zirconium carbosulfide MAX phase, (112̄0) in-plane biaxial strain of +1.2% by r2SCAN -> electronic DOS in a window of about ±0.2 eV centered on the Fermi energy 0.198 states/eV per atom, strain energy 5.011 meV atom⁻¹, mean in-plane normal stress in the tension-positive convention 4.264 GPa
MnW (R3̄m) by PBE (remark: not the ground state) -> electronic DOS in a window of about ±0.2 eV centered on the Fermi energy 1.206 states/eV per atom, mean Fermi velocity ⟨v_F⟩ 3.829 10⁵ m/s, spin polarization near the Fermi level 12.11 %, largest single-site spin moment (m_max) 1.239 μ_B
Sc₃GaZn₂O₈ (Cm) by LDA -> hole eff. mass (directional harmonic avg.) 1.151 mₑ
MgBaSTe (R3m) by SevenNet-l3i5+D3(BJ) (machine-learned potential) -> C44 22.37 GPa
BaCa2F6 (P-3m1), +1.6% biaxial strain in the (0001) plane, other dimensions held by PET-OMAD-S+D3(BJ) (machine-learned potential) -> strain energy 3.801 meV atom⁻¹, mean in-plane normal stress in the tension-positive convention 2.442 GPa
Al₃InP₂As₂ (Pmm2) by GFN1-xTB (tight binding) -> atomic volume 22.7 Å³/atom
Bi₂MnSr (I4̄m2), +2.25% strain applied along the [110] axis by PBEsol -> unit-cell parameter a 4.553 angstrom, unit-cell edge length c 22.11 angstrom, density ρ 8.126 g cm⁻³, average nearest-neighbor distance ⟨d_NN⟩ 3.045 angstrom, d_min(Mn–first shell) 2.787 angstrom, d_max from Mn to its first coordination shell 2.787 angstrom
Zr₂N₂O (I4/mmm) by SevenNet-0 (machine-learned potential) -> Debye temperature Θ_D from the average sound velocity 330.6 K
AlIn₅N₆ (Cm) by PBEsol -> atomic volume 14.6 Å³/atom
Sb₃InSe₂Te₄, ultrathin sheet, uniaxial strain ε_yy = +1.5%, y in-plane and ⊥ shortest lattice vector by PBE (remark: doubtful) -> conduction band minimum below the vacuum level 4.47 eV
Pb₂CuZr (P4/nmm), lattice fixed to that of ZrCuSn₂ by PBEsol -> average nearest-neighbor distance ⟨d_NN⟩ 2.797 angstrom, first-shell ⟨d⟩ at the Pb site 2.905 angstrom
Zn₄SnO₅ (R3m) by SevenNet-0 (machine-learned potential) -> formation energy from the elements -1.34 eV/atom
copper(II) chloride (P4/mmm) by LDA -> formation energy from the elements -0.46 eV/atom [measured: CuCl2 (C2/m): formation enthalpy = -52.3 kcal/mol (298 K)]
Mo3ReS8 (Pmm2), -1.5% biaxial strain in the (010) plane by PBE+D3(BJ) -> unit-cell parameter a 3.085 angstrom, cell parameter along the b axis 12.12 angstrom, unit-cell edge length c 5.366 angstrom, density ρ 6.047 g cm⁻³, average nearest-neighbor distance ⟨d_NN⟩ 2.386 angstrom, d_min(Mo–first shell) 2.388 angstrom
magnesite (magnesium carbonate), (0001) in-plane biaxial strain of +1% by PBE -> atomic volume 9.7 Å³/atom [measured: unstrained MgCO3 (R-3c): volume = 9.30 Å³/atom (diffraction)]
SnGeSi₆ (P4̄2m) by HSE06@PBE -> calculated E_g 0.66 eV